Calculated properties

triclinic CsIr(SO₄)₂ in P1̄, no. 2 was studied in HSE06, where its volume equals 15.2 Å³/atom.
Within r2SCAN, tetragonal zinc gold aluminum selenide (Zn₂AuAlSe₄) in I4̄2m, no. 121 is found to have a volume of 23.5 Å³/atom.
rhombohedral lutetium(III) sulfide in R3̄m, no. 166 was studied in r2SCAN+D4, where its volume equals 23.9 Å³/atom.
Within r2SCAN, rhombohedral intermetallic Zr₁₃Pd₁₁Cu₂Pb₁₃ in R3, no. 146 is found to have a volume of 22.1 Å³/atom.
Within r2SCAN, hexagonal barium beryllium oxide (BaBe₃O₄) in P6̄2c, no. 190 is found to have a volume of 10.8 Å³/atom.
monoclinic lithium magnesium nickel oxide (LiMg₂NiO₄) in C2/m, no. 12 was studied in r2SCAN+U, where its volume equals 8.8 Å³/atom.
Within r2SCAN, rhombohedral lithium strontium lead oxide (Li₆Sr₂PbO₆) in R3̄, no. 148 is found to have a volume of 12.0 Å³/atom.
Within r2SCAN+rVV10, orthorhombic ZnAlSbTe in Pmn2₁, no. 31 is found to have a volume of 28.6 Å³/atom.
CaGaAlSi in P-3m1 was studied in r2SCAN, where its volume equals 21.7 Å³/atom.
Within HSE06, rhombohedral barium tin telluride (Ba₃Sn₂Te₆) in R3̄c, no. 167 is found to have a volume of 42.8 Å³/atom.
cubic BaSrZnTeO₆ in F4̄3m, no. 216 was studied in r2SCAN+rVV10, where its volume equals 12.9 Å³/atom.
Within r2SCAN, rhombohedral lithium protactinium oxide (LiPaO₃) in R3̄c, no. 167 is found to have a volume of 13.2 Å³/atom.
orthorhombic neodymium copper germanide (Nd₃Cu₄Ge₄) in Immm, no. 71 was studied in r2SCAN, where its volume equals 18.8 Å³/atom.
Within r2SCAN, cubic intermetallic Sc₈Ag₄Ga₃Sn in Pm3̄m, no. 221 is found to have a volume of 19.9 Å³/atom.
orthorhombic PdSnIrSbS₂ in Pca2₁, no. 29 was studied in r2SCAN+rVV10, where its volume equals 18.9 Å³/atom.
rhombohedral intermetallic Zr₂Fe₃Co in R3̄m, no. 166 was studied in r2SCAN, where its volume equals 14.8 Å³/atom.
Within r2SCAN, triclinic hafnium oxide (Hf₁₂O₂₃) in P1, no. 1 is found to have a volume of 11.4 Å³/atom.
V3B4 in Immm was studied in r2SCAN, where its volume equals 8.4 Å³/atom. As measured, it has a volume of 8.62 Å³/atom (295 K, diffraction).
orthorhombic intermetallic Mn₂FeGa₂Al in Pmm2, no. 25 was studied in r2SCAN, where its volume equals 13.6 Å³/atom.
Within r2SCAN, tetragonal potassium lithium zinc sulfide (K₂Li₂Zn₃S₅) in I4̄, no. 82 is found to have a volume of 21.9 Å³/atom.
tetragonal lead yttrium telluride (PbY₄Te₃) in I4/mmm, no. 139 was studied in r2SCAN+rVV10, where its volume equals 29.4 Å³/atom.
hexagonal cesium hafnium zirconium nitride (CsHf₂Zr₂N₅) in P6₃/mmc, no. 194 was studied in r2SCAN+rVV10, where its volume equals 14.0 Å³/atom.
Within r2SCAN, GeSi3H4 in Pm is found to have a volume of 17.6 Å³/atom.
Within PBEsol, V12ReOs3 in Pm-3m is found to have a volume of 13.1 Å³/atom.